Simulation summary

According to N12, Ti4AgAu5 (space group Cmmm) has a density of states within about 0.4 eV of the Fermi level of 1.094 states/eV per atom.

According to r2SCAN+SOC, a substitutional Cd impurity at the In site in Mg$_{2}$Y$_{3}$In (space group P-3m1) (16.7% Cd doping) has a density of states within about 0.4 eV of the Fermi level of 0.793 states/eV per atom.

At the DFT (r2SCAN) level, a substitutional Nb impurity at the Hf site in Hf$_{4}$InSn (space group P4/mcc) (sublattice concentration 1/16) shows a lattice constant a of 6.898 Å, a lattice constant c of 5.545 Å, a mean distance from the doped site to its 5 nearest neighbours of 2.898 Å and a change in volume per atom of -0.875 %.

According to hybrid DFT (HSE06), a (0001) film of RuIr2Co2 (about 10 Å thick (on the ordered crystal's own axes), with Rh for the outermost Ir) has a magnetic moment of 1.36 μB per atom.

According to DFT (r2SCAN), Zr$_{3}$Ni$_{4}$Ge$_{4}$ (space group Immm) has a volume of 15.0 Å³ per atom.

According to r2SCAN+rVV10, Ga$_{3}$Al$_{3}$N$_{5}$Sb (space group P3m1) has a lattice constant a of 3.126 Å and a lattice constant c of 19.06 Å.

At the rev-vdW-DF2 level, TiPtS$_{3}$Te (space group P3m1) shows a density of states within about 0.4 eV of the Fermi level of 0.522 states/eV per atom.

At the DFT (r2SCAN) level, ZrO (space group C2/m) shows a volume of 13.7 Å³ per atom. In experiments on ZrO (Fm-3m), the volume is 12.33 Å³/atom (diffraction).

According to DFT (r2SCAN), the (100) face of Cs$_{2}$MoOCl$_{5}$ (space group I4mm) (14.3 Å slab) has a largest spin moment on one atom of 0.481 μB.

According to DFT (PBEsol), strontium metavanadate (space group C2/m) has a formation energy of -2.63 eV per atom.

According to WC, ScMo$_{2}$Al$_{4}$ (space group I4/mmm) has a density of states within about 0.4 eV of the Fermi level of 0.499 states/eV per atom.

According to hybrid DFT (HSE06), Al$_{2}$GeTe (space group I-42d) has a volume of 26.8 Å³ per atom.

At the r2SCAN+SOC level, the (11-20) face of SrCaAu$_{2}$Zn$_{2}$ (space group P-3m1) (9.0 Å slab) (remark: doubtful: it includes the strain energy of another functional's geometry) shows a surface energy of 0.85 J/m².

According to PET-OMat-S (machine-learned potential), Co$_{2}$Au$_{10}$In$_{3}$Sn (space group Cm) has a volume of 18.2 Å³ per atom.

According to hybrid DFT (HSE06), a substitutional In impurity at the Al site in NaMg$_{2}$AlS$_{4}$ (space group I-42m) (sublattice concentration 1/8) has a computed widest gap near the Fermi level of 4.341 eV and a computed gap between filled and empty levels of 4.341 eV.

According to HSE03, the (11-20) face of Mn$_{2}$AuC (space group R-3m) (7.2 Å slab) (remark: doubtful: it includes the strain energy of another functional's geometry) has a surface energy of 1.59 J/m².

According to MACE-MPA-0 (machine-learned potential), Ba$_{4}$SbTe$_{2}$Cl (space group I4/mmm) has a lowest optical phonon at the zone centre (negative if imaginary) of 18.52 cm⁻¹.

At the DFT (PBEsol) level, the (100) face of lanthanum monogermanide (space group Cmcm) (11.3 Å slab) shows a surface energy of 1.36 J/m².

According to DFT (r2SCAN), a substitutional Hf impurity at the Ti site (14-fold site) in Ti$_{2}$Sn (space group P6$_{3}$/mmc) (sublattice concentration 1/24) has a density of states within about 0.4 eV of the Fermi level of 0.765 states/eV per atom.

According to hybrid DFT (HSE06), CaAlSi (space group I4$_{1}$md) has a density of states within about 0.2 eV of the Fermi level of 0.263 states/eV per atom.

According to hybrid DFT (HSE06), SrAg2GeS4 (space group I222) has a median energy of the optical transitions of 6.913 eV.

According to DFT (PBEsol), Ru3Co (space group P-6m2) has a density of states within about 0.4 eV of the Fermi level of 0.945 states/eV per atom, a spin polarisation near the Fermi level of -3.98 % and a largest spin moment on one atom of 1.195 μB.

At the DFT (PBEsol) level, Cs$_{2}$SrPb$_{2}$Se$_{4}$ (space group C2/m) shows an electron effective mass of 0.34 electron masses.

According to hybrid DFT (HSE06), MgZnC$_{2}$N$_{4}$ (space group P2/m) has an electron effective mass of 0.56 electron masses.